Simulation summary

According to optB86b-vdW, orthorhombic Mo3S6Te2W in Imm2 (ε_biax = -1.5% in the (010) plane) has a calculated smallest direct gap of 0.864 eV.
According to LDA, monoclinic Cu2In2SSe3 in C2 (remark: doubtful: the gap is so narrow that the bands may be crossed or inverted) has a calculated smallest direct gap of 0.019 eV. Experimentally, CuInS0.5Se1.5 (alloy, I-42d) has a band gap of 1.0 eV (film, spray pyrolysis).
According to HSE06, tetragonal HfO4Zr in I-4m2 (using the ZrTiO4 cell parameters) has a calculated smallest direct gap of 6.170 eV.
At the HSE06@PBE level, orthorhombic O5Ta2 in Cmmm (+1.6% strain applied along the [100] axis) shows a calculated smallest direct gap of 4.521 eV. Measurements on unstrained O5Ta2 (Amm2) find a band gap of 4.0 eV (powder, diffuse reflectance).
According to HSE06@PBE, monoclinic HfO2 in P21/c (+1% uniaxial strain along [010]) has a calculated smallest direct gap of 5.905 eV. As measured, unstrained HfO2 (monoclinic, P21/c) has a smallest direct gap of 5.61 eV (powder, 300 K, diffuse reflectance).
According to PBEsol, rhombohedral GaInO4Zn in R3m (under biaxial strain of +2.4% in the (0001) plane, other dimensions fixed) has a calculated smallest direct gap of 1.009 eV. As measured, unstrained GaInO4Zn (R-3m) has a band gap of 3.27 eV (powder, optical gap).
According to rev-vdW-DF2, monoclinic I4PbSn in P2/m has a calculated smallest direct gap of 1.891 eV.
According to GW (G0W0 from PBEsol), layered CoLiO2 in R-3m has a calculated smallest direct gap of 1.890 eV.
According to HSE03, MgCd2Se3 in P21 (+1% uniaxial strain along [010]) has a calculated smallest direct gap of 1.975 eV.
According to PBE, BiScO3 in R-3c has a calculated smallest direct gap of 2.089 eV.
According to MS2, wurtzite AsGa in P63mc (+2.4% strain applied along the [0001] axis) has a calculated smallest direct gap of 0.592 eV. When unstrained AsGa (zincblende, F-43m) is measured, the band gap is 1.42 eV (297 K, earlier measurement quoted from literature).
According to r2SCAN, tetragonal GaHgInTe4 in I-4 has a calculated smallest direct gap of 1.048 eV.
According to WC, TiGeN2O in Cc (+1.5% shear strain between [001] and [100]) has a calculated smallest direct gap of 2.700 eV.
According to PBEsol, tetragonal MgO4Zn3 in I-42m has a calculated smallest direct gap of 1.255 eV. In experiments on Mg0.25Zn0.75O (alloy, wurtzite, P63mc), the band gap is 3.8 eV (film, 300 K, optical absorption).
According to LDA, anatase-type O2Zr has a calculated smallest direct gap of 4.023 eV. As measured, O2Zr (monoclinic, P21/c) has a smallest direct gap of 5.3 eV (electron energy loss spectroscopy).
According to LDA, hexagonal Mo3O8W in P-6m2 (-2% strain applied along the [1-100] axis) has a calculated smallest direct gap of 1.174 eV.